Calculated properties

Task: estimate the PBEsol result for the (10-10) surface of K2TiF6 (P-3m1) (19.8 Å film).
Answer: calculated lowest direct bandgap 4.974 eV

Task: estimate the HSE06 result for the (11-20) surface plane of trigonal HgZnSSe (P3m1, No. 156) (film 8.3 angstroms in thickness).
Answer: calculated lowest direct bandgap 2.239 eV

Q: What does PBEsol give for a two-dimensional crystal of monoclinic PtSnS2Se2 (Pm, No. 6) (layer count 1)?
A: The calculated lowest direct bandgap is 1.451 eV.

Q: What does LAK give for rutile HfO2 (P4_2/mnm, No. 136)?
A: The calculated lowest direct bandgap is 4.615 eV.
In the lab, HfO2 (monoclinic, P21/c) shows a smallest direct gap of 5.61 eV (powder, 300 K, diffuse reflectance).

Q: What does optB86b-vdW give for layered CoLiO2?
A: The calculated lowest direct bandgap is 1.175 eV.

Task: estimate the PBE result for the (100) surface of In2SeS (Pmn21) (6.1 Å film).
Answer: calculated lowest direct bandgap 0.704 eV

Task: estimate the HSE06@PBE result for the (0001) surface of SnO2 (P3221) (10.6 Å film).
Answer: calculated lowest direct bandgap 3.345 eV
When bulk SnO2 (rutile, P42/mnm) is measured, the band gap is 3.7 eV.

Task: estimate the PBEsol result for the (11-20) surface plane of rhombohedral Zn5S2Se2Te (R3m, No. 160) (film 6.0 angstroms in thickness).
Answer: calculated lowest direct bandgap 2.111 eV

Task: estimate the r2SCAN result for rhombohedral Bi2Se3 (R-3m, No. 166).
Answer: calculated lowest direct bandgap 0.396 eV
Experiment gives it a band gap of 0.22 eV (rhombohedral tetradymite, 10 K, luminescence).

Task: estimate the HSE06@PBE result for the (11-20) surface of ilmenite NaSbO3 (R-3) (8.0 Å film).
Answer: calculated lowest direct bandgap 3.715 eV
As measured, bulk NaSbO3 (ilmenite, R-3) has a band gap of 3.6 eV.

Task: estimate the PBEsol result for the (0 1 0) surface plane of monoclinic Sn2Ge4Se3Te3 (Cm, No. 8) (film 12.5 angstroms in thickness).
Answer: calculated lowest direct bandgap 0.564 eV

Task: estimate the SCAN result for the (0 1 0) surface plane of orthorhombic YF3 (Pnma, No. 62) (film 6.9 angstroms in thickness).
Answer: calculated lowest direct bandgap 7.795 eV

Task: estimate the HSE06@PBE result for monoclinic MoW2S3Se3 (Cm, No. 8).
Answer: calculated lowest direct bandgap 1.810 eV

Q: What does HSE06@PBE give for monoclinic Sn3S4Se2 (C2/m, No. 12)?
A: The calculated lowest direct bandgap is 1.717 eV.

Task: estimate the PBE result for the (0 1 0) surface plane of orthorhombic ordered In0.8Ga0.2As (Imm2, No. 44) (film 10.8 angstroms in thickness).
Answer: calculated lowest direct bandgap 0.566 eV
Experiment gives In0.8Ga0.2As (alloy, zinc blende, F-43m) a band gap of 0.55 eV (film, 77 K, photoluminescence).

Task: estimate the WC result for the (11-20) surface plane of wurtzite AlP (film 7.7 angstroms in thickness).
Answer: calculated lowest direct bandgap 1.811 eV
Experimentally, bulk AlP (F-43m) has a smallest direct gap of 3.6 eV (298 K).

Q: What does revTPSS give for monoclinic ordered PbS0.8Se0.2 (C2/m, No. 12)?
A: The calculated lowest direct bandgap is 0.421 eV.

Q: What does HSE06 give for the (100) surface of HfTiO4 (Pmma) (3.9 Å film)?
A: The calculated lowest direct bandgap is 4.665 eV.

Q: What does PBE give for the (11-20) surface plane of rhombohedral Ga2GeTe (R3m, No. 160) (film 4.2 angstroms in thickness)?
A: The calculated lowest direct bandgap is 1.259 eV.

Q: What does HSE06@PBE give for AlAs?
A: The calculated lowest direct bandgap is 2.795 eV.
Experiment gives AlAs (F-43m) a smallest direct gap of 3.02 eV.

Q: What does r²SCAN+D3(BJ) give for a two-dimensional crystal of rhombohedral ordered Mo0.25W0.75S2 (R3m, No. 160) (2L)?
A: The calculated lowest direct bandgap is 1.837 eV.
Experimentally, Mo0.25W0.75S2 (alloy, P63/mmc) has a band gap of 2.27 eV (1 layer, 300 K, scanning tunnelling spectroscopy).

Q: What does HSE03 give for the (100) surface of In2GaAs3 (I-4m2) (4.2 Å film)?
A: The calculated lowest direct bandgap is 1.680 eV.

Q: What does vdW-DF-C09 give for a thin (010)-oriented layer of InScYN3 (ca. 7 Å thick, in the ordered crystal's own setting)?
A: The calculated lowest direct bandgap is 1.327 eV.

Q: What does HSE03 give for a two-dimensional crystal of rhombohedral MoAsF (R3m, No. 160) (layer count 1)?
A: The calculated lowest direct bandgap is 2.004 eV.